W3Nb [Immm], pressure: 8 GPa by PBEsol => calculated bandgap energy 0.00 eV
GdNbO4 [I41/amd] by SOGGA => enthalpy of formation -3.08 eV atom⁻¹
Ag2SrSe2 [P-3m1] by optB88-vdW => enthalpy of formation -0.96 eV atom⁻¹
ZnV2O4 [Fd-3m] by r2SCAN (remark: not the ground state; doubtful: the run may have ended in a false, metastable or unconverged electronic or spin state) => lowest optical phonon frequency at Γ (imaginary shown as negative) -1205 cm⁻¹
Sn3PbSe4 [Cmmm] by optB88-vdW => enthalpy of formation -0.57 eV atom⁻¹
Zn2GeO4 [Cmc2_1] by MACE-MPA-0+D3(BJ) (machine-learned potential) => V/N 9.8 A^3/atom; vs experiment: Zn2GeO4 (R-3): volume = 13.41 Å³/atom (diffraction)
ScSiSe3 [R-3] by HSE06+D3(BJ) => calculated bandgap energy 1.95 eV
SnHf3O8 [I-42m], under biaxial strain of +2.4% in the (001) plane by r2SCAN => lattice constant a 5.187 Å, length of lattice vector c 10.36 Å, crystal density 9.323 g/cc, average distance from each atom to its closest neighbor 2.055 Å, smallest first-neighbour distance of hafnium 2.088 Å, out-of-plane strain normal to (001) -1.280 %
cubic perovskite MoBaO3 [Pm-3m], +3.6% biaxial strain in (001), no Poisson relaxation by v2-sregTM => calculated bandgap energy 0.00 eV
Hf3TiBi2P2 [P3m1] by PBEsol => enthalpy of formation -0.87 eV atom⁻¹
wurtzite CdS, +2% uniaxial deformation along [0001], cell otherwise fixed by r2SCAN (remark: without LO-TO splitting) => highest-frequency Γ mode without LO–TO splitting 286 cm⁻¹; vs experiment: CdS (F-43m): highest zone-centre phonon = 246 cm⁻¹ (film, 4.1 nm, 100 K, in situ resonant Raman)
GaSb [P4_2/mnm] by PBEsol (remark: without LO-TO splitting) => highest-frequency Γ mode without LO–TO splitting 230 cm⁻¹; vs experiment: GaSb (F-43m): highest zone-centre phonon = 226 cm⁻¹ (by Raman scattering, on a bulk sample)
InZnGe3 [Cm] by r2SCAN => calculated bandgap energy 0.00 eV
InTa [P2_13] by TM => V/N 19.7 A^3/atom
VTaMg4As6 [Cm] by PBEsol => orientationally averaged effective hole mass (harmonic average) 0.495 m0, arithmetic mean of the Voigt and Reuss shear moduli 7.94 GPa, Young's modulus E in the Hill approximation 22.60 GPa, Poisson's ratio (Voigt–Reuss–Hill average) 0.423, polycrystalline P-wave velocity 3.749 km s⁻¹
SnCd3Se4 [I-42m] by LDA => orientationally averaged effective hole mass (harmonic average) 0.681 m0
Lu3S2 [R-3m] by HSE06 => calculated bandgap energy 0.00 eV
GaAlSc6Si4 [C2/m], under biaxial strain of +1.6% in the (001) plane by vdW-DF2 => DOS within ~0.4 eV of E_F 0.631 states/eV per atom, strain energy per atom 5.757 meV atom⁻¹, avg. in-plane stress (+ = tension) 2.986 GPa
BeZnCd2Se4 [P-42m] by r2SCAN => crystal density 5.321 g/cc, average distance from each atom to its closest neighbor 2.394 Å, lattice constant a 5.708 Å, length of lattice vector c 5.892 Å, average nearest-neighbor distance around Zn (CN = 4) 2.477 Å, average nearest-neighbor distance around Cd (CN = 4) 2.633 Å
NbInO4 [P2_12_12] by MS1 => enthalpy of formation -2.27 eV atom⁻¹
Hg4BeS4Se [R3m] by r2SCAN => V/N 24.2 A^3/atom
RuTiWTa [F-43m] by PBEsol => V/N 15.3 A^3/atom
HfZr3Ir4As4 [P-43m] by BEEF-vdW => V/N 19.5 A^3/atom
Ti2CGe MAX phase [P6_3/mmc] by PBEsol+DMFT => highest long-lived on-site d-electron moment in the paramagnetic (PM) phase 0.047 μ_B, largest equal-time local magnetic moment of any d shell 1.563 μ_B, ratio of the quasiparticle effective mass to the band mass 1.104